First-principles data

CuAu-I-type PtMn, biaxial ε_∥ = +1%, (001) plane
functional: PBEsol
remark: doubtful: the run may have ended in a false, metastable or unconverged electronic or spin state
atomic volume: 14 Å^3/atom
measured: unstrained PtMn (P4/mmm): volume = 14.66 Å³/atom (diffraction)

Mg3Sb2P4 (space group P-43m, No. 215), biaxial ε_∥ = +2.4%, (001) plane
functional: MACE-MPA-0 (machine-learned potential)
atomic volume: 26 Å^3/atom

Cd4MgSe5 (space group I-4m2, No. 119), +2% [110] uniaxial strain
functional: PBEsol
atomic volume: 28 Å^3/atom

NbHf4N5 (space group Immm, No. 71)
functional: PBEsol
atomic volume: 11 Å^3/atom

white tin (Sn), biaxial ε_∥ = +2%, (001) plane
functional: PBEsol
atomic volume: 28 Å^3/atom
measured: unstrained Sn (I41/amd): volume = 27.05 Å³/atom (diffraction)

RuPdGe (space group P4/nmm), +3% biaxial strain in the (001) plane
functional: PBE
atomic volume: 16 Å^3/atom

Na3Cl2Br (space group I4/mmm, No. 139), biaxial ε_∥ = +3%, (110) plane
functional: PBE
atomic volume: 26 Å^3/atom

K2GeF6 (space group P-3m1), -0.75% uniaxial strain along [0001]
functional: PET-OMAD-S (machine-learned potential)
atomic volume: 14 Å^3/atom
measured: unstrained K2GeF6 (P-3m1): volume = 14.13 Å³/atom (diffraction)

ZnMg7Se8 (space group Cmmm, No. 65)
functional: PBEsol
atomic volume: 20 Å^3/atom

CrMo2WN4 (space group P-3m1, No. 164)
functional: PBE
atomic volume: 10 Å^3/atom

Ga2AlSb3 (space group P3m1), P3m1 order with 33% unlike pairs
functional: PET-OMAD-S (machine-learned potential)
atomic volume: 29 Å^3/atom

GaAuHf (space group P-6m2, No. 187), biaxial ε_∥ = +1.5%, (0001) plane
functional: PET-OMat-S (machine-learned potential)
atomic volume: 18 Å^3/atom

TaB (space group Fm-3m, No. 225)
functional: WC
atomic volume: 12 Å^3/atom
measured: TaB (Cmcm): volume = 11.21 Å³/atom (diffraction)

SnSi2O6 (space group C2, No. 5), -1% [001] uniaxial strain
functional: MACE-MPA-0 (machine-learned potential)
atomic volume: 15 Å^3/atom

B3SbP2 (space group Cc, No. 9)
functional: MACE-MPA-0+D3(BJ) (machine-learned potential)
atomic volume: 13 Å^3/atom

CaNi4O6 (space group Cmcm)
functional: PBE+U
atomic volume: 10 Å^3/atom